{"compound": "trigonal silica (SiO₂)", "space_group": "#152", "experiment": "SiO2 (P42/mnm): optical gap = 8.75 eV (single crystal, 290 K, optical absorption threshold)", "method": "HSE06", "calculated minimum vertical gap between the valence and conduction bands [eV]": 8.15}
{"compound": "scheelite strontium tungstate", "experiment": "density = 6.372 g/cm³ (tetragonal, X-ray)", "method": "HSEsol", "calculated minimum vertical gap between the valence and conduction bands [eV]": 6.15, "density ρ [g cm⁻³]": 6.52, "energy above the convex hull of competing phases [meV/atom]": -100}
{"compound": "tetragonal CsKAgNbS₄", "space_group": "#82", "method": "HSE06", "calculated minimum vertical gap between the valence and conduction bands [eV]": 2.10}
{"compound": "Si3N4", "space_group": "C2/m", "experiment": "Si3N4 (c (cubic), Fd-3m): band gap = 4.8 eV", "method": "HSE06", "calculated minimum vertical gap between the valence and conduction bands [eV]": 4.65}
{"compound": "Y2O2Te", "space_group": "Amm2", "method": "r²SCAN", "calculated minimum vertical gap between the valence and conduction bands [eV]": 2.42}
{"compound": "orthorhombic ordered BeTe₀.₂₅Se₀.₇₅", "space_group": "#31", "method": "HSE06", "calculated minimum vertical gap between the valence and conduction bands [eV]": 3.69, "calculated band gap including spin-orbit coupling [eV]": 3.49}
{"compound": "cubic LiCo₄AlO₈", "space_group": "#216", "method": "HSE06", "calculated minimum vertical gap between the valence and conduction bands [eV]": 4.03, "density ρ [g cm⁻³]": 5.33, "energy above the convex hull of competing phases [meV/atom]": 4}
{"compound": "tetragonal CuZn₂AlTe₄", "space_group": "#121", "method": "HSE06", "calculated minimum vertical gap between the valence and conduction bands [eV]": 2.19}
{"compound": "LaY2Al5O12", "space_group": "I41/acd", "method": "HSE06", "calculated minimum vertical gap between the valence and conduction bands [eV]": 5.90, "calculated band gap including spin-orbit coupling [eV]": 5.87}
{"compound": "hexagonal bismuth telluride (Bi₂Te₃)", "space_group": "#186", "experiment": "Bi2Te3 (R-3m): smallest direct gap = 0.18 eV", "method": "HSE06", "calculated minimum vertical gap between the valence and conduction bands [eV]": 0.98}
{"compound": "rhombohedral gallium(II) sulfide (GaS)", "space_group": "#160", "experiment": "GaS (P63/mmc): smallest direct gap = 2.79 eV (powder, diffuse reflectance)", "method": "HSE06", "calculated minimum vertical gap between the valence and conduction bands [eV]": 2.51}
{"compound": "monoclinic Sr₇Bi₂S₁₀", "space_group": "#5", "system": "spin polarisation off", "method": "r²SCAN+rVV10", "calculated minimum vertical gap between the valence and conduction bands [eV]": 1.14}
{"compound": "tetragonal Cs₂MgBr₄", "space_group": "#139", "method": "HSE06", "calculated minimum vertical gap between the valence and conduction bands [eV]": 5.23}
{"compound": "monoclinic CsY₂CuTa₄O₁₄", "space_group": "#14", "method": "HSE06", "calculated minimum vertical gap between the valence and conduction bands [eV]": 2.64, "calculated band gap including spin-orbit coupling [eV]": 2.60, "density ρ [g cm⁻³]": 6.65, "energy above the convex hull of competing phases [meV/atom]": 54}
{"compound": "monoclinic Cu₃Zn₂SbO₆", "space_group": "#12", "method": "HSE06", "calculated minimum vertical gap between the valence and conduction bands [eV]": 1.96, "calculated band gap including spin-orbit coupling [eV]": 1.94, "density ρ [g cm⁻³]": 6.15, "energy above the convex hull of competing phases [meV/atom]": -16}
{"compound": "Mg11Al2O2(NH)2(CN2)9Cl2", "space_group": "P-3m1", "method": "HSE06", "calculated minimum vertical gap between the valence and conduction bands [eV]": 0.98}